NaScN<sub>2</sub>I<sub>2</sub> (#127)
functional: PET-OMat-S (machine-learned potential)
lowest zone-center optical phonon frequency (negative if imaginary): 26.37 1/cm

SiGe (#11)
functional: GFN1-xTB (tight binding)
lowest zone-center optical phonon frequency (negative if imaginary): 68.05 1/cm

ScBO<sub>3</sub> (#59)
functional: PBE
lowest zone-center optical phonon frequency (negative if imaginary): 149.3 1/cm

TiSiC<sub>2</sub> (#186)
functional: PBEsol
lowest zone-center optical phonon frequency (negative if imaginary): 103.1 1/cm

Si<sub>2</sub>GeSn (#156), (0001) in-plane biaxial strain of +1.5%
functional: PBE
lowest zone-center optical phonon frequency (negative if imaginary): 59.32 1/cm

GeSiO<sub>4</sub> (#65)
functional: rigid-ion Morse (force field)
lowest zone-center optical phonon frequency (negative if imaginary): 189.0 1/cm

ThPtSn (F-43m)
functional: AM05
lowest zone-center optical phonon frequency (negative if imaginary): 113.5 1/cm
birefringence (n<sub>e</sub> − n<sub>o</sub>): 0.000

GaAl<sub>2</sub>As<sub>3</sub> (#44), pressurized to 1.5 GPa
functional: PBEsol
lowest zone-center optical phonon frequency (negative if imaginary): 79.07 1/cm
orientationally averaged electronic relative permittivity ε<sub>r</sub>,∞: 10.55
long-wavelength refractive index n<sub>∞</sub> averaged over polarisation directions: 3.248

In<sub>3</sub>GaSe<sub>2</sub>S<sub>2</sub> (#156), (0001) in-plane biaxial strain of -1%
functional: PBE+D3(BJ)
lowest zone-center optical phonon frequency (negative if imaginary): 20.24 1/cm

MgZn3S4 (P3m1), +2% biaxial strain in the (0001) plane
functional: PBEsol
lowest zone-center optical phonon frequency (negative if imaginary): 51.72 1/cm

HfTiN<sub>2</sub> (#123)
functional: PBEsol
lowest zone-center optical phonon frequency (negative if imaginary): 207.8 1/cm

Ti<sub>2</sub>GeO<sub>6</sub> (#5)
functional: vdW-DF2
lowest zone-center optical phonon frequency (negative if imaginary): 94.70 1/cm

Zr<sub>2</sub>N<sub>2</sub>S (#194), shear strain of +1.5% between the [1-100] and [11-20] directions
functional: r2SCAN
lowest zone-center optical phonon frequency (negative if imaginary): 69.43 1/cm
orientationally averaged electronic relative permittivity ε<sub>r</sub>,∞: 8.586
long-wavelength refractive index n<sub>∞</sub> averaged over polarisation directions: 2.930

LaRu<sub>3</sub>Si<sub>2</sub> (#191), pressurized to 4 GPa
functional: PBE
lowest zone-center optical phonon frequency (negative if imaginary): 37.44 1/cm

B3 ZnO, -4.5% equibiaxial strain in (110), other strain components zero
functional: PBEsol
lowest zone-center optical phonon frequency (negative if imaginary): 444.0 1/cm

PbCdSe2 (P3m1)
functional: PET-MAD-S 1.6+D3(BJ) (machine-learned potential)
lowest zone-center optical phonon frequency (negative if imaginary): -27.37 1/cm

Cu<sub>2</sub>ZnPbS<sub>4</sub> (#121)
functional: PET-OMAD-S (machine-learned potential)
lowest zone-center optical phonon frequency (negative if imaginary): 69.94 1/cm

CuAu-I-type Ga<sub>2</sub>SbAs, +2.25% equibiaxial strain in (100), other strain components zero
functional: PET-OMAD-S+D3(BJ) (machine-learned potential)
lowest zone-center optical phonon frequency (negative if imaginary): 68.26 1/cm

Ag<sub>2</sub>ClI (#156)
functional: PBEsol
lowest zone-center optical phonon frequency (negative if imaginary): 17.09 1/cm

α-MgH<sub>2</sub> (#136)
functional: PBE
lowest zone-center optical phonon frequency (negative if imaginary): 183.9 1/cm
orientationally averaged electronic relative permittivity ε<sub>r</sub>,∞: 3.923
long-wavelength refractive index n<sub>∞</sub> averaged over polarisation directions: 1.981
birefringence (n<sub>e</sub> − n<sub>o</sub>): 0.010
expt.: refractive index = 1.96 (alpha, rutile type, at 589.3 nm, along c, optical measurement)

3R-MoSe<sub>2</sub>
functional: rev-vdW-DF2
lowest zone-center optical phonon frequency (negative if imaginary): 163.1 1/cm

Pb<sub>3</sub>Si<sub>3</sub>N<sub>8</sub> (#146)
functional: PET-OMat-S (machine-learned potential)
lowest zone-center optical phonon frequency (negative if imaginary): 61.03 1/cm

Ga<sub>7</sub>P<sub>4</sub>As<sub>3</sub> (#146)
functional: PBEsol
lowest zone-center optical phonon frequency (negative if imaginary): 85.29 1/cm

Mg<sub>2</sub>GeCo<sub>3</sub>O<sub>6</sub> (#156)
functional: CHGNet 0.3.0 (machine-learned potential)
lowest zone-center optical phonon frequency (negative if imaginary): -100.9 1/cm